trigonal Nb₆CN₅ (space group P3̄m1)
functional: DFT (PBEsol)
remark: without LO-TO splitting
highest phonon wavenumber at q = 0 (without LO–TO splitting): 668 cm-1

AlPtNiZn (space group I-4m2)
functional: DFT (r2SCAN)
phonon contribution to the basal-plane electrical resistivity at room temperature: 6.798 uOhm cm
phonon resistivity ρph parallel to c at room temperature: 3.596 uOhm cm
electron-phonon coupling constant λ: 0.221
mean free path of electrons at room temperature: 25.13 nm

CsMgAgS2 (space group Cmme), -3% biaxial strain in the (010) plane
functional: DFT (PBEsol)
lowest zone-centre optic mode frequency (negative when imaginary): 27.53 cm-1

hexagonal Nb₂BAs (space group P6₃/mmc)
functional: DFT (PBEsol)
volume per atom: 14.5 A^3/atom

cubic MnGa (space group P2₁3)
functional: SCAN
magnetic moment per atom: 1.61 μ_B/atom

rhombohedral BaBi₂S₄ (space group R3̄m)
functional: GAM
electron effective mass m*: 0.36 m0

monoclinic BaTe₃ (space group C2/m)
functional: DFT (r2SCAN)
volume per atom: 37.9 A^3/atom

orthorhombic PbO (space group Pnma), -3% isotropic strain within the (100) plane
functional: r2SCAN+rVV10
calculated smallest direct gap: 2.157 eV
observed: unstrained PbO (P4/nmm): smallest direct gap 2.84 eV (300 K, optical absorption)

trigonal Hf₂CN₄ (space group P3̄m1)
functional: hybrid DFT (HSE06)
calculated smallest direct gap: 3.822 eV

Al3GaSi2O10 (space group Pnn2)
functional: hybrid DFT (HSE06)
calculated smallest direct gap: 6.414 eV

tetragonal Y₃Au₂In (space group P4/mmm)
functional: PET-OMat-S (machine-learned potential)
lowest zone-centre optic mode frequency (negative when imaginary): 43.76 cm-1

tetragonal MgHfZrAg (space group P4mm)
functional: DFT (PBEsol)
volume per atom: 20.4 A^3/atom

MoAu (space group Pmmn)
functional: hybrid DFT (HSE06)
calculated energy gap: 0.00 eV

orthorhombic SrO₃ (space group Aea2), pressurized to 5 GPa
functional: optPBE-vdW
volume per atom: 13.7 A^3/atom

orthorhombic Ba₂GeO₄ (space group Fddd)
functional: SevenNet-l3i5 (machine-learned potential)
bulk elastic modulus: 67 GPa

tetragonal MgCd₂Hg₂Se₅ (space group I4̄m2)
functional: DFT (PBEsol)
formation energy from the elements: -0.55 eV per atom

rhombohedral RbNaSn₂Cl₆ (space group R3)
functional: DFT (PBEsol)
bulk elastic modulus: 13 GPa

HfCu2 (space group P6/mmm)
functional: optB86b-vdW
remark: without LO-TO splitting
highest phonon wavenumber at q = 0 (without LO–TO splitting): 241 cm-1

tetragonal YTaAs (space group I4/mmm)
functional: HSEsol
volume per atom: 19.8 A^3/atom

chalcopyrite ZnSnSb₂
functional: DFT (PBEsol)
formation energy from the elements: -0.02 eV per atom

tetragonal MgZnS₂ (space group P4̄m2)
functional: DFT (r2SCAN)
mass density: 3.036 g/cm³
average nearest-neighbor distance: 2.372 Å
a-axis lattice constant: 3.896 Å
lattice constant c: 5.540 Å
minimum Zn–neighbor distance d_min: 2.352 Å

trigonal CaSn₂Te₃ (space group P3̄m1)
functional: DFT (r2SCAN)
lowest zone-centre optic mode frequency (negative when imaginary): 33.09 cm-1

hexagonal NaAuTe (space group P6₃mc)
functional: DFT (PBEsol)
volume per atom: 25.9 A^3/atom
observed: NaAuTe (P63/mmc): volume 25.54 Å³/atom (diffraction)

MgLaPt2P2 (space group P-3m1), on the lattice of MgLaNi2P2
functional: vdW-DF-C09
near-Fermi-level density of states (DOS, window half-width ≈ 0.2 eV): 0.381 states/eV per atom

trigonal MnNi₃Ga₂ (space group P3̄m1)
functional: DFT (PBEsol)
lowest zone-centre optic mode frequency (negative when imaginary): 97.44 cm-1

cubic MnFe₂Ge (space group Fm3̄m)
functional: SevenNet-l3i5 (machine-learned potential)
remark: without LO-TO splitting
highest phonon wavenumber at q = 0 (without LO–TO splitting): 251 cm-1

SnGeSi4 (space group P3m1)
functional: vdW-DF3-opt2
formation energy from the elements: 0.10 eV per atom

cubic Rb₂KIrO₆ (space group Fm3̄m)
functional: SCAN0
optical absorption threshold at 10 per micron: 2.966 eV
reflectivity at 589 nm: 20.46 %
refractive index at 589 nm: 2.652
k (589 nm): 0.002
refractive index at 193 nm: 1.377
k (193 nm): 0.000

MgAg2SiTe4 (space group I-4)
functional: EV93
hole effective mass (harmonic mean over directions): 0.398 m0

tetragonal V₂Co (space group I4/mcm)
functional: PET-OMat-S (machine-learned potential)
formation energy from the elements: -0.09 eV per atom

scheelite LuVO₄, [100], [001] shear strain component = +1.5%
functional: hybrid DFT (HSE06)
calculated smallest direct gap: 4.175 eV
observed: LuVO4 (I41/amd): optical gap 3.76 eV (at an unstated temperature, by optical absorption, on a single crystal)

tetragonal BaAu₂O₄ (space group I4₁/a)
functional: TASK
calculated smallest direct gap: 2.001 eV